{"compound": "hexagonal NiAg9", "space_group": "P-6m2, No. 187", "method": "LAK", "remark": "doubtful: it includes the strain energy of another functional's geometry", "heat of formation [eV atom⁻¹]": 0.1}
{"compound": "MoTe2", "system": "sheet", "method": "PBE", "calculated smallest direct gap [eV]": 1.083}
{"compound": "CuPt-ordered GaAlAs2", "system": "-4.5% uniaxial strain along [0001], other dimensions held", "method": "PBEsol", "strain energy per atom [meV/atom]": 21.52, "uniaxial tensile stress (negative in compression) [GPa]": -6.770}
{"compound": "tetragonal CoS", "space_group": "P4/nmm, No. 129", "system": "on the lattice of FeS", "method": "LDA", "electronic density of states near the Fermi level (within about 0.2 eV) [states/eV per atom]": 0.948, "Fermi-surface average of vF [10⁵ m/s]": 2.650, "DOS spin polarization near EF [%]": 32.32, "max. atomic spin moment ms [μB]": 0.276}
{"compound": "orthorhombic VRuO4", "space_group": "Cmmm, No. 65", "system": "on the lattice of NbRuO4", "method": "LDA", "magnetic moment [Bohr magnetons per atom]": 0.1}
{"compound": "Cr6Mn16Ge6Si", "space_group": "Fm-3m", "method": "PBE", "magnetic moment [Bohr magnetons per atom]": 0.5}
{"compound": "CsNiMo2O8", "space_group": "P-3", "method": "PBE+U", "heat of formation [eV atom⁻¹]": -1.9}
{"compound": "tetragonal TiNbO4", "space_group": "P-4m2, No. 115", "system": "at 8 GPa", "method": "PBE", "electronic density of states near the Fermi level (within about 0.2 eV) [states/eV per atom]": 0.696, "DOS spin polarization near EF [%]": 89.53, "max. atomic spin moment ms [μB]": 0.475}
{"compound": "tetragonal LiInO2", "space_group": "I4_1/amd, No. 141", "system": "+1% uniaxial strain along [001]", "method": "LDA", "strain energy per atom [meV/atom]": 0.113, "uniaxial tensile stress (negative in compression) [GPa]": 0.637}
{"compound": "Y2CoGa8", "space_group": "P4/mmm", "system": "+0.8% biaxial strain in the (110) plane", "method": "MACE-MPA-0 (machine-learned potential)", "atomic volume [Å³/atom]": 18}
{"compound": "Hf3Si3As8", "space_group": "Imm2", "method": "r2SCAN", "heat of formation [eV atom⁻¹]": -0.3}
{"compound": "hexagonal Mg2Lu", "space_group": "P6_3/mmc, No. 194", "method": "WC", "remark": "without LO-TO splitting", "ω_max(Γ) [1/cm]": 233}
{"compound": "spinel CdGa2O4", "space_group": "Fd-3m, No. 227", "system": "+0.5% biaxial strain in the (001) plane", "method": "PBEsol", "calculated smallest direct gap [eV]": 1.779, "observed": "unstrained CdGa2O4 (Fd-3m): band gap = 3.5 eV (powder, diffuse reflectance)"}
{"compound": "Na2Sr2CS", "space_group": "P-6", "system": "+3% uniaxial strain along [0001]", "method": "PW91", "remark": "doubtful: the gap is so narrow that the bands may be crossed or inverted", "calculated band gap [eV]": 0.1}
{"compound": "monoclinic YNbO4", "space_group": "P2/c, No. 13", "system": "+2% biaxial strain in the (010) plane", "method": "PBEsol", "static εr": 18}
{"compound": "monoclinic PtPdSi2", "space_group": "P2_1/m, No. 11", "method": "PBEsol", "heat of formation [eV atom⁻¹]": -0.7}
{"compound": "orthorhombic W3MoO12", "space_group": "Pmm2, No. 25", "method": "HSE06@PBE", "calculated band gap [eV]": 2.0}
{"compound": "tetragonal Sn2Si3Ge5", "space_group": "I-4m2, No. 119", "system": "-2.4% uniaxial strain along [110], other dimensions held", "method": "B3LYP", "calculated band gap [eV]": 1.1}
{"compound": "cubic perovskite BaFeO3", "system": "spins ferromagnetic", "method": "PBEsol", "lattice parameter a [Å]": 3.907, "mass per unit volume [g/cm^3]": 6.717, "mean nearest-neighbour (NN) spacing [Å]": 2.115, "observed": "BaFeO3 (cubic perovskite, Pm-3m): a = 3.97 Å (powder); BaFeO3 (perovskite type): density = 6.303 g/cm³ (X-ray cell volume)"}
{"compound": "SnGe3", "space_group": "R3m", "method": "r2SCAN+D3(BJ)", "atomic volume [Å³/atom]": 26}
{"compound": "VOCl", "space_group": "Pmmn", "system": "-2.4% biaxial strain in the (001) plane", "method": "LDA", "electronic density of states near the Fermi level (within about 0.2 eV) [states/eV per atom]": 1.052, "DOS spin polarization near EF [%]": 100, "max. atomic spin moment ms [μB]": 1.790, "observed": "unstrained VOCl (orthorhombic, Pmmn): ordered moment = 1.48 μB (for V, 4 K)"}
{"compound": "trigonal InAlN2", "space_group": "P3m1, No. 156", "system": "+2% biaxial strain in the (0001) plane, other dimensions held", "method": "PBE", "lowest optical phonon frequency at Γ (imaginary shown as negative) [1/cm]": 148.4}
{"compound": "Hf3Zr3Al6C10", "space_group": "P3m1", "system": "+4.5% biaxial strain in the (11-20) plane, other dimensions held", "method": "r2SCAN", "electronic density of states near the Fermi level (within about 0.4 eV) [states/eV per atom]": 0.090, "mean in-plane stress σ∥ (positive = tensile) [GPa]": 18.64}
{"compound": "tetragonal La2Co2AlAs", "space_group": "P4mm, No. 99", "system": "+0.5% biaxial strain in the (001) plane", "method": "PBE", "atomic volume [Å³/atom]": 21}